[the study of a defect (r2SCAN, along one configuration coordinate)] In₂ZnCu₂S₅ (Cm, monoclinic), point defect As_S: full width at half maximum of the defect emission at room temperature = 0.20 eV
[DFT-r2SCAN] V2Mn3Al (Cmmm): cell volume per atom = 13.7 Å³ per atom
[DFT-r2SCAN] NbZr₂B₆ (P6/mmm, hexagonal): cell volume per atom = 9.9 Å³ per atom
[DFT-r2SCAN] VTiC₂ (R-3m, rhombohedral), S at infinite dilution: solution energy of S on the C site = 0.27 eV, solution energy of S on the C site at saturation = 2.06 eV, change in supercell volume on replacing one carbon atom with sulfur = 10.4 Å^3
[DFT-PBEsol] MoSc (P4/nmm, tetragonal): rigidity modulus = 56 GPa, E = 141 GPa
[r2SCANh] Ag₃La₂₀KS₃₂ (I-4, tetragonal): theoretical E_gap = 2.56 eV
[DFT-r2SCAN] Bi₅Sr₃ (Fdd2, orthorhombic): theoretical density = 7.48 g/cm3, E_hull (compound itself excluded from the hull) = 37 meV atom⁻¹, crystal binding energy relative to isolated atoms = 2.85 eV atom⁻¹, DOS at the Fermi level = 0.48 per eV per atom
[DFT-r2SCAN] Fe2Pt3Al (Cmmm): rigidity modulus = 88 GPa, E = 231 GPa
[revTPSS] HgTi (P4/mmm, tetragonal): cell volume per atom = 18.2 Å³ per atom [measured: volume = 18.29 Å³/atom (diffraction)]
[r2SCAN+rVV10] HgNa₂SiTe₄ (I-4, tetragonal): cell volume per atom = 34.5 Å³ per atom
[DFT-r2SCAN] L21 InAu₂Sc, (331) surface plane: surface energy = 1.09 J/m²
[DFT-r2SCAN] ThOS (thorium oxide sulfide) (P4/nmm, tetragonal): formation energy per atom = -3.36 eV atom⁻¹
[DFT-r2SCAN] TlSc₃ (Pm-3m, cubic): theoretical E_gap = 0.00 eV
[DFT-r2SCAN] Ti3Co2In3 (P-62m): formation energy per atom = -0.28 eV atom⁻¹
[DFT-r2SCAN] Sn₂CuLa (P4/nmm, tetragonal): formation energy per atom = -0.50 eV atom⁻¹
[DFT-HSE06] HfLa₂Se₅ (Pnma, orthorhombic): theoretical lowest direct bandgap = 1.44 eV, theoretical density = 7.13 g/cm3, E_hull (compound itself excluded from the hull) = -6 meV atom⁻¹
[DFT-HSE06] Li3Bi5(PO4)6 (R3): formation energy per atom = -2.02 eV atom⁻¹
[DFT-r2SCAN] BiScO4 (C2/c), (11-1) surface (remark: may be polar): surface energy = 1.05 J/m²
[DFT-r2SCAN] HoScO₃ (holmium scandium oxide) (Pnma, orthorhombic), (100) surface plane: surface energy = 1.47 J/m²
[DFT-r2SCAN] L12 Pt₃Cr: theoretical density = 17.84 g/cm3, E_hull (compound itself excluded from the hull) = -9 meV atom⁻¹, crystal binding energy relative to isolated atoms = 5.45 eV atom⁻¹, DOS at the Fermi level = 1.25 per eV per atom
[DFT-r2SCAN] Nb₃SiC (Cmcm, orthorhombic), point defect Znᵢ (remark: with one C atom pushed out of its site, with the framework broken): binding energy (BE) of one additional Zn atom = -5.22 eV
[DFT-r2SCAN] Co6Zn2CN (P4/mmm), (112) surface: surface energy = 1.98 J/m²
[DFT-r2SCAN] NiMgSi₂ (P2₁/m, monoclinic), W at infinite dilution: dilute heat of solution of W = 1.52 eV, heat of solution of tungsten at its solubility limit = 2.34 eV, change in crystal volume on incorporating a single tungsten impurity = 11.0 Å^3
[DFT-r2SCAN] GaCoMn (I4mm, tetragonal): mean E_vac for a set of vacancies = 1.20 eV